DFT results

## Li2HgBr4 (space group P-42m, no. 111)
DD-r²SCANH results
computed width of the largest electronic gap close to EF: 4.623 eV
computed HOMO-LUMO gap: 4.623 eV

## MgRuRhSi (110) surface (space group F-43m, no. 216), 12.6-Å-thick slab
AM05 results
remark: doubtful: it includes the strain energy of another functional's geometry
specific surface energy: 2.1 J/m²

## Ca2NH (space group R-3m, no. 166)
HSE06 hybrid DFT results
computed direct band gap: 2.986 eV

## BaRh2Si2 (space group P21/c), (010) surface, 6.6 Å film
DFT (PBEsol) results
E_vac − EF: 3.6 eV

## Ir3Cu2 (10-11) surface (space group R-3m, no. 166), 9.2-Å-thick slab
r2SCAN meta-GGA results
specific surface energy: 2.6 J/m²

## anti-Ruddlesden-Popper Na4OI2 (100) surface, 4.6-Å-thick slab
r²SCAN+D4 results
EA: 1.8 eV

## PtSbSe (010) surface (space group Pmn2_1, no. 31), 15.5-Å-thick slab
r2SCAN meta-GGA results
specific surface energy: 1.3 J/m²

## B5N4P (space group I-4), (100) surface, 12.1 Å film
r²SCAN+D4 results
computed direct band gap: 1.016 eV

## ordered PbSe0.5Te0.5 (010) surface (space group Pmn2_1, no. 31), 12.6-Å-thick slab
HSEsol results
remark: doubtful: the cells may differ in a second way, such as a distortion that only some of them made, so their differences needn't come from the stated change
computed bandgap energy: 1.0 eV
measured: bulk PbSe0.5Te0.5 (alloy, Fm-3m): band gap 0.3 eV (300 K, optical gap)

## LaScO3 (space group P-6m2, no. 187), neutral scandium-on-lanthanum antisite defect (Sc_La), 45 atoms per supercell
BEEF-vdW results
computed width of the largest electronic gap close to EF: 1.645 eV
computed HOMO-LUMO gap: 1.645 eV
measured: undoped LaScO3 (Pnma): band gap 6.0 eV (onset of optical conductivity)

## LaNiGe2 (001) surface (space group Pnma, no. 62), 15.7-Å-thick slab
HSE06 hybrid DFT results
E_vac − EF: 3.8 eV

## In7AlP2As6 (space group Pmm2, no. 25), nitrogen replacing phosphorus (N_P) (next to 4 In), sublattice concentration 1/4
SOGGA11 results
ΔE_sub: 1.3 eV

## Ag4Br3I (space group I-42m), neutral I vacancy, 32-atom cell, from the pure elements
HSE06 hybrid DFT results
remark: doubtful: it includes the strain energy of another functional's geometry
formation energy E_f: 3.1 eV

## ordered Ta0.4Nb0.6Ru (space group P2/m, no. 10), titanium replacing tantalum (Ti_Ta), sublattice concentration 1/6
r²SCAN+SOC results
remark: doubtful: it includes the strain energy of another functional's geometry
ΔE_sub: -0.5 eV

## Y4Ir4Ga (space group C2/m, no. 12), neutral gallium-on-iridium antisite defect (Ga_Ir) (10-fold site), 27 atoms per supercell
r²SCAN+SOC results
density of states N(E) averaged over approximately EF ± 0.4 eV: 0.587 states/eV per atom

## Sn4Cd4S4Te3Se (space group Fmm2, no. 42)
r2SCAN meta-GGA results
avg. distance from Te to its 6 NNs: 3.059 angstrom